First-principles data

DFT-PBEsol predicts that orthorhombic Ba$_{3}$Os$_{2}$RuRh$_{3}$P$_{6}$ (space group F222) has a volume of 19.4 Å³/atom.
hybrid DFT (HSE06) gives RbSrCl3 (rubidium strontium chloride) (space group Pnma, no. 62) a volume of 34.1 Å³/atom.
SevenNet-0 (machine-learned potential) predicts that Sr2MgZnBi4 (space group I-4m2) has a volume of 31.7 Å³/atom.
DFT (r2SCAN) predicts that tetragonal Fr$_{2}$HgF$_{2}$Cl$_{2}$ (space group I4/mmm) has a volume of 29.1 Å³/atom.
DFT-PBEsol gives rhombohedral Zr$_{6}$RuIn (space group R$\bar{3}$) a volume of 20.7 Å³/atom.
GFN1-xTB (tight binding) predicts that monoclinic InGaP$_{2}$ (space group Cm) has a volume of 24.1 Å³/atom.
DFT-PBEsol predicts that hexagonal Ba$_{3}$IrC$_{3}$N$_{3}$ (space group P6$_{3}$/m) has a volume of 20.9 Å³/atom.
PET-OMat-S (machine-learned potential) predicts that orthorhombic MoRh$_{2}$ (space group Pnma) has a volume of 14.5 Å³/atom.
Experiment gives AuCu (P4/mmm) a volume of 14.39 Å³/atom (diffraction). r²SCAN+D3(BJ)-ATM gives AuCu (space group I41/amd) a volume of 14.5 Å³/atom.
DFT (r2SCAN) predicts that monoclinic Mo$_{2}$Co$_{3}$NiSi$_{6}$ (space group Pm) has a volume of 13.4 Å³/atom.
PET-OMat-S (machine-learned potential) predicts that rhombohedral Ba$_{6}$IrPt (space group R$\bar{3}$) has a volume of 49.2 Å³/atom.
hybrid DFT (HSE06) gives monoclinic Hg$_{3}$Zn$_{3}$Se$_{3}$STe$_{2}$ (space group Cm) a volume of 27.6 Å³/atom.
Measurements on AlAs (F-43m) find a volume of 22.67 Å³/atom (diffraction). DFT (LDA) gives wurtzite aluminum arsenide a volume of 22.4 Å³/atom.
MS-B86bl predicts that BaSr2Cu3As3 (space group R32) has a volume of 23.7 Å³/atom.
DFT (r2SCAN) predicts that tetragonal Mo$_{2}$Rh$_{12}$SnGe (space group I4/mmm) has a volume of 14.3 Å³/atom.
DFT-PBEsol predicts that orthorhombic WCoRh$_{7}$ (space group Fmm2) has a volume of 13.4 Å³/atom.